Compound & Space group & Case & measured & Functional & Remark & Result \\
\hline
Co2PtCu4 & R3m & - & - & MACE-MPA-0 (machine-learned potential) & - & VRH shear modulus G 62.84 GPa; Young's modulus (Voigt–Reuss–Hill average) 165.9 GPa; C11 278.8 GPa; C12 119.0 GPa; C13 84.50 GPa; C33 258.2 GPa \\
CrMoC$_{2}$ & R$\bar{3}$m & - & - & SevenNet-0 (machine-learned potential) & - & VRH shear modulus G 39.49 GPa; Young's modulus (Voigt–Reuss–Hill average) 112.6 GPa; C11 354.2 GPa; C12 277.0 GPa; C13 227.8 GPa; C33 234.9 GPa \\
Co$_{2}$PtNiSi$_{4}$ & Pm & - & - & GFN1-xTB (tight binding) & doubtful: it relaxed to a cell whose proportions differ from the given one's by over 8% & VRH shear modulus G 52.65 GPa; Young's modulus (Voigt–Reuss–Hill average) 140.2 GPa \\
CdSc2O4 & Fd-3m & - & - & PBEsol & - & VRH shear modulus G 57.05 GPa; Young's modulus (Voigt–Reuss–Hill average) 152.3 GPa; C11 203.4 GPa; C12 128.3 GPa; C44 75.49 GPa \\
Pt3Hg3Mg2 & Pm & - & - & PET-OMat-S (machine-learned potential) & - & VRH shear modulus G 16.38 GPa; Young's modulus (Voigt–Reuss–Hill average) 43.80 GPa \\
CsPbClI$_{2}$ & Pmmm & - & - & PET-OMAD-S (machine-learned potential) & - & VRH shear modulus G 4.37 GPa; Young's modulus (Voigt–Reuss–Hill average) 12.06 GPa; Poisson's ratio from the Hill-averaged bulk and shear moduli 0.379; aggregate compressional wave velocity V$_{P}$ 2.126 km/s; polycrystalline transverse sound velocity 0.938 km/s; θ$_{D}$ from the mean sound velocity 90.66 K \\
4H-GeC & - & initial space group P63mc, form 2 & - & GFN1-xTB (tight binding) & - & VRH shear modulus G 108.7 GPa; Young's modulus (Voigt–Reuss–Hill average) 265.9 GPa; total energy with respect to the P3m1 structure 1.07 meV per atom; Poisson's ratio from the Hill-averaged bulk and shear moduli 0.223; theoretical Vickers hardness (H$_{v}$, empirical model) 16.42 GPa \\
GaLuO3 & R-3 & - & - & SevenNet-0 (machine-learned potential) & - & VRH shear modulus G 63.10 GPa; Young's modulus (Voigt–Reuss–Hill average) 169.2 GPa; C11 286.9 GPa; C12 155.1 GPa; C13 116.2 GPa; C33 253.7 GPa \\
zinc-blende SiC & - & - & shear modulus = 192 GPa (zinc blende (3C, beta), quoted earlier experiment), Young's modulus = 400 GPa (β, ceramic), C11 = 395 GPa (3C, single crystal), C12 = 142 GPa (cubic), C44 = 256 GPa (β, single crystal, 298 K) & GFN1-xTB (tight binding) & - & VRH shear modulus G 137.3 GPa; Young's modulus (Voigt–Reuss–Hill average) 336.7 GPa; C11 330.1 GPa; C12 141.9 GPa; C44 176.9 GPa \\
antiperovskite Sr$_{3}$SnO & Pm$\bar{3}$m & - & - & SevenNet-l3i5 (machine-learned potential) & - & VRH shear modulus G 19.40 GPa; Young's modulus (Voigt–Reuss–Hill average) 49.29 GPa; C11 61.36 GPa; C12 22.91 GPa; C44 19.52 GPa \\
InScAlN$_{3}$ & P3m1 & - & - & PET-MAD-S 1.6 (machine-learned potential) & - & VRH shear modulus G 134.1 GPa; Young's modulus (Voigt–Reuss–Hill average) 333.6 GPa; C11 418.1 GPa; C12 138.9 GPa; C13 94.93 GPa; C33 461.4 GPa \\
wurtzite InN & P6$_{3}$mc & - & C12 = 104 GPa (wurtzite, 300 K); InN (P63mc): C11 = 225 GPa (film, grazing-incidence inelastic x-ray scattering), C13 = 108 GPa (film, grazing-incidence inelastic x-ray scattering), C33 = 265 GPa (film, grazing-incidence inelastic x-ray scattering) & PET-MAD-S 1.6 (machine-learned potential) & - & VRH shear modulus G 54.56 GPa; Young's modulus (Voigt–Reuss–Hill average) 144.8 GPa; C11 220.6 GPa; C12 111.5 GPa; C13 91.58 GPa; C33 223.9 GPa \\
AgBr & Fm$\bar{3}$m & at the lattice parameters of AgCl & unstrained AgBr (rock salt, Fm-3m): shear modulus = 8.89 GPa (298 K, Hill average of single-crystal constants, ultrasonic pulse) & PBE+D3 & - & VRH shear modulus G 13.83 GPa; Young's modulus (Voigt–Reuss–Hill average) 39.33 GPa; C11 141.7 GPa; C12 54.35 GPa; C44 4.73 GPa \\
Au$_{2}$HgSiTe$_{4}$ & I$\bar{4}$2m & - & - & PBEsol & - & VRH shear modulus G 15.74 GPa; Young's modulus (Voigt–Reuss–Hill average) 43.11 GPa; C11 69.25 GPa; C12 47.56 GPa; C13 49.82 GPa; C33 62.53 GPa \\
h-WO$_{3}$ & P6/mmm & - & - & PET-OMat-S (machine-learned potential) & - & VRH shear modulus G 110.4 GPa; Young's modulus (Voigt–Reuss–Hill average) 272.1 GPa; C11 362.2 GPa; C12 84.36 GPa; C13 24.74 GPa; C33 541.9 GPa \\
CuVOSe & Pmm2 & - & - & PET-OMat-S (machine-learned potential) & doubtful: it relaxed to a cell whose proportions differ from the given one's by over 8% & VRH shear modulus G 23.04 GPa; Young's modulus (Voigt–Reuss–Hill average) 63.54 GPa; Poisson's ratio from the Hill-averaged bulk and shear moduli 0.379; aggregate compressional wave velocity V$_{P}$ 4.754 km/s; polycrystalline transverse sound velocity 2.098 km/s; θ$_{D}$ from the mean sound velocity 276.3 K \\